Simulation summary

| Crystal | Space group | Case | Theory | Remark | Result | measured |
|---|---|---|---|---|---|---|
| As2 Ca3 Cd1 S2 Zn1 | R3̄m | neutral S vacancy (V_S) | r2SCAN+rVV10 | - | change of the net moment by a vacancy 0.00 μB | - |
| Al1 O3 Sm1 | Pnma | H interstitial (Hᵢ) | r²SCAN | 4f moments left out | binding energy of one added H atom -3.63 eV; volume that one added H atom takes up 5.0 Å³; change of the cell's net moment with one H atom added 1 μB | - |
| MgV2O4(OH)4 | C2 | - | r2SCAN+rVV10 | - | shear modulus 22 GPa; Young's modulus 58 GPa | - |
| ferroelectric BaAl₂O₄ | - | - | r²SCAN | - | density 4.07 g/cm³; energy above competing phases -23 meV/atom; cohesive energy 6.27 eV/atom | - |
| Ba2 N1 Nb2 O5 | Cmcm | - | r²SCAN | - | calculated band gap 0.00 eV | - |
| Al7 In5 N7(0001) slab | P3m1 | - | r²SCAN | - | surface energy 0.26 J/m² | - |
| Ni9 P1 Pa2 | Immm | - | r²SCAN | - | bulk modulus 203 GPa | - |
| Se5 Sn2 Sr1 | Cmcm | - | r2SCAN+rVV10 | - | formation energy -0.86 eV per atom | - |
| Ga1 Rh2 Ti1(001) slab | C2/m | - | RPBE | - | adsorption energy of CO by RPBE -1.10 eV | - |
| MnCoGe | Pnma | (201) surface | r²SCAN | - | surface energy 1.58 J/m² | - |
| Co2 Cr1 Si2 Ti1 | Pmn2₁ | - | GGA-PBEsol | - | formation energy -0.66 eV per atom | - |
| Hf2 In2 N1 | P3̄m1 | - | r²SCAN | - | density 10.98 g/cm³; cohesive energy 5.30 eV/atom; states at Fermi level 0.513 per eV per atom | - |
| Co11 Fe7 | Cmmm | - | r²SCAN | - | density 8.47 g/cm³; energy above competing phases 5 meV/atom; cohesive energy 4.87 eV/atom; states at Fermi level 0.48 per eV per atom | - |
| Ca5 La1 Ni9 | P31m | - | r2SCAN+rVV10 | - | shear modulus 22 GPa; Young's modulus 56 GPa | - |
| Ga2 Nd2 O7 Sr1 | P4₂/mnm | - | r²SCAN | - | bulk modulus 161 GPa | - |
| Hf3 Li2 Mg2 N6 | R3̄m | start: r²SCAN | G0W0@r2SCAN | - | least direct gap by G0W0 from r2SCAN 3.52 eV; excess of the least direct gap over the band gap by G0W0 from r2SCAN 0.87 eV | - |
| Au3 Ba10 I17 | P2₁/m | compare: mixture | RPBE | - | volume in RPBE 45.62 Å³ per atom; formation energy in RPBE -1.605 eV per atom | - |
| Er1 Ga1 Zn1 | P6₃mc | - | r²SCAN | 4f moments left out | magnetic moment 0.00 μB per atom | - |
| NaLi3Mg4Sb4O16 | I-42d | - | r2SCAN+U, scaled to measurement | - | energy of Mn²⁺'s emission from r2SCAN+U 1.50 eV | - |
| Pb3 Zr5 | P6₃/mcm | - | r2SCAN+rVV10 | - | formation energy -0.40 eV per atom | formation enthalpy = -404 kJ/mol (give or take 0.032, by direct synthesis calorimetry) |
| MnAl2GeN4 | Pmn21 | - | r²SCAN | - | shear modulus 102 GPa; Young's modulus 260 GPa | - |
| As2 Ca10 S7 | P2₁/c | - | r2SCANh | - | magnetic moment 0.00 μB per atom | - |
| O1 Sr1(101̄0) slab | P6₃/mmc | - | r²SCAN | on (10−10), C next to Sr, H to O | energy of CH4's fragments side by side in r2SCAN -0.01 eV | - |
| Bi1 O3 Zn1(011̄5) slab | R3 | - | r²SCAN | - | surface energy 0.48 J/m² | - |